Calculated properties

r²SCAN+D4 predicts that PtBrCl (P21) has a formation energy of -0.43 eV per atom.
r²SCAN+rVV10 gives orthorhombic CsKBiAs (P212121) a formation energy of -0.53 eV per atom.
r²SCAN+rVV10 predicts that triclinic CsPdF5 (P-1) has a formation energy of -2.06 eV per atom.
r²SCAN predicts that cubic Tl3U4O12 (Im-3m) has a formation energy of -2.85 eV per atom.
HSEsol predicts that hexagonal KNa2Zn3Sb3 (P-62m) has a formation energy of -0.36 eV per atom.
r²SCAN predicts that hexagonal VMoB4 (P6/mmm) has a formation energy of -0.52 eV per atom.
r²SCAN+rVV10 predicts that YCuOSe (P4/mmm) has a formation energy of -2.18 eV per atom.
r²SCAN gives Ni2MnSi (Pmmn) a formation energy of -0.44 eV per atom.
r²SCAN+rVV10 predicts that rhombohedral Gd2Y3P4 (R-3m) has a formation energy of -1.63 eV per atom.
r²SCAN+rVV10 predicts that tetragonal ZrTiNbCu (P4/nmm) has a formation energy of -0.06 eV per atom.
r²SCANh gives hexagonal NaSrP (P-62m) a formation energy of -1.00 eV per atom.
r²SCAN+rVV10 gives orthorhombic KCdCl3 (Pnma) a formation energy of -1.82 eV per atom. In the lab, KCdCl3 (Pnma) shows a formation enthalpy of -844.7 kJ/mol (298 K, quoted from Glushko's handbook).
r²SCAN gives orthorhombic HfTaB4 (Immm) a formation energy of -0.88 eV per atom.
r²SCAN+rVV10 gives trigonal Ag9Te (P3) (no spin) a formation energy of 0.01 eV per atom.
r²SCAN predicts that rhombohedral Ba2MgMoO6 (R-3m) has a formation energy of -2.85 eV per atom.
r²SCAN+rVV10 gives tetragonal NaFeSb (P4/nmm) a formation energy of -0.20 eV per atom.